Formula; Symmetry; System; Functional; Result; experiment
LaSeF; P63/mmc; -; PBEsol; calculated minimum direct band gap 1.561 eV; band gap = 2.81 eV (powder, diffuse reflectance)
ordered RhBiSe0.75S0.25; #146; uniaxial strain ∥ [11-20]: +0.8%; PET-OMAD-S (machine-learned potential); mean atomic volume 20 A^3/atom; -
In3AlP4; I-42m; -2.4% biaxial strain in the (100) plane; r2SCAN; mean atomic volume 24 A^3/atom; -
LiNbO3-type lithium tantalate; -; uniaxial strain ∥ [0001]: -3%; PET-OMat-S (machine-learned potential); "strain energy 6.382 meV atom⁻¹; uniaxial stress (tension positive) -6.278 GPa"; -